At the r2SCAN level, a niobium atom occupying a chromium lattice site ($\mathrm{Nb_{Cr}}$) in CrCo$_2$Si Heusler alloy (1 in every 8 substituted) shows a density of states within about 0.4 eV of the Fermi energy of 0.411 states/eV per atom, a spin polarization near the Fermi level of 97.79 %, a net spin magnetisation per cell of 31 μB and a highest spin moment of any atom of 2.325 μB. According to rev-vdW-DF2, the (010) surface of AuCuSn2 in Pnnm (14.6 Å film) (remark: doubtful: it includes the strain energy of another functional's geometry) has a specific surface energy of 0.76 J/m^2. At the PBE level, a (010)-oriented surface of α-gallium (film thickness 15.6 Å) (remark: doubtful) shows a density of states within about 0.2 eV of the Fermi energy of 0.502 states/eV per atom. According to SevenNet-l3i5 (machine-learned potential), Sr$_5$CdO$_6$ in Pmmm has a K$_0$ of 86 GPa. At the HSE06 level, the (0001) surface of β-Sn3N4 in P63/m (8.6 Å film) (remark: doubtful: the cell's symmetry or starting geometry may have kept it from a lower structure) shows a VBM depth below vacuum of 6.45 eV. In the lab, Sn3N4 (Fd-3m) shows an ionisation energy of 5.9 eV (film). At the r2SCAN level, a (010)-oriented surface of In$_3$Al$_2$GaP$_3$As$_3$ in Cm (film thickness 6.1 Å) shows a calculated smallest direct gap of 0.928 eV. At the PBE level, a zinc atom occupying a gallium lattice site ($\mathrm{Zn_{Ga}}$) in ScInGaN$_3$ in P3m1 (1 in every 4 substituted) (remark: doubtful: it includes the strain energy of another functional's geometry) shows a ΔE$_{sub}$ of 1.42 eV. According to HSE06@PBE, Zn5SSe2Te2 in Cm has a calculated largest eigenvalue gap in the neighborhood of the Fermi level of 1.257 eV and a calculated energy gap between occupied and unoccupied states of 1.257 eV.